## orthorhombic As1 Br2 Cr2 I1 (Pmm2)
LDA results
calculated bandgap: 0.00 eV

## monoclinic Bi5 Ga6 Sb1 (Cm)
BLYP results
calculated bandgap: 0.00 eV

## tetragonal lead tin selenide (Pb<sub>4</sub>SnSe<sub>5</sub>) (I4/mmm), +0.8% biaxial strain in the (001) plane
PBEsol results
out-of-plane strain ε<sub>⊥</sub> for the (001) orientation: -0.129 %

## rhombohedral yttrium scandium oxide (YScO<sub>3</sub>) (R-3c)
WC results
remark: doubtful: it includes the strain energy of another functional's geometry
ΔE<sub>f</sub>: -3.55 eV per atom

## trigonal intermetallic MnFe<sub>2</sub>Ni<sub>9</sub> (P-3m1), +3% biaxial strain in the (0001) plane
r2SCAN results
density of states within about 0.4 eV of the Fermi energy: 0.556 states/eV per atom
spin polarization ratio near the Fermi energy: -45.03 %
maximum local spin moment: 3.664 μB

## Pb3HfF10 (Pmmm)
PET-MAD-S 1.6 (machine-learned potential) results
remark: without LO-TO splitting
highest-frequency Γ mode without LO–TO splitting: 523 cm⁻¹

## hexagonal tungsten gallium aluminum carbide (W<sub>4</sub>GaAlC<sub>2</sub>) (P-6m2), +1% uniaxial strain along [0001]
SCAN results
density of states within about 0.2 eV of the Fermi energy: 0.547 states/eV per atom

## rhombohedral ordered Mg<sub>0.5</sub>Zn<sub>0.5</sub>O (R3m), -4.5% biaxial strain in the (0001) plane, other dimensions held
PBE results
E<sub>strained</sub> − E<sub>unstrained</sub>: 51.06 meV atom⁻¹
mean in-plane stress σ<sub>∥</sub> (positive = tensile): -15.82 GPa

## rhombohedral Al8 As1 P4 Sb3 (R3m), -4.5% biaxial strain in the (0001) plane
PET-OMAD-S (machine-learned potential) results
cell volume per atom: 22.3 Å^3/atom

## trigonal ordered InSe<sub>0.75</sub>S<sub>0.25</sub> (P3m1), +0.5% uniaxial strain along [1-100]
PBE+D3(BJ) results
conduction-band effective mass: 0.08 mₑ

## monoclinic Ge1 O4 W1 (P2/c)
r2SCAN+rVV10 results
ΔE<sub>f</sub>: -1.89 eV per atom

## hexagonal intermetallic CoCu (P-6m2), -0.8% uniaxial strain along [11-20]
PET-OMat-S (machine-learned potential) results
cell volume per atom: 11.3 Å^3/atom

## hexagonal C2 N2 Nb3 Si1 (P-6m2)
MACE-MPA-0 (machine-learned potential) results
cell volume per atom: 11.0 Å^3/atom

## orthorhombic Ge1 Li2 O3 (Cmc2<sub>1</sub>), -1.6% biaxial strain in the (001) plane
PBEsol results
lattice parameter a: 9.458 Å
lattice parameter b: 5.377 Å
cell parameter along the c axis: 4.910 Å
ρ<sub>calc</sub>: 3.578 g cm⁻³
average nearest-neighbor distance: 1.799 Å
distance from lithium to the closest atom in its first coordination shell: 1.904 Å
measured: Ge1 Li2 O3 (Cmc21): a = 9.634, b = 5.481, c = 4.843 Å (diffraction, on the paper's own axes); unstrained Ge1 Li2 O3 (Cmc21): density 3.53 g/cm³ (294 K)

## tetragonal Ge1 Sc2 Se2 Te2 (I-4m2), -1.2% biaxial strain in the (001) plane
PBE results
conduction-band effective mass: 0.46 mₑ

## SiO2 (Pccn), +1.6% biaxial strain in the (100) plane, other dimensions held
PBEsol results
calculated E<sub>g</sub>^dir: 5.404 eV
measured: unstrained SiO2 (P42/mnm): optical gap 8.75 eV (single crystal, 290 K, optical absorption threshold)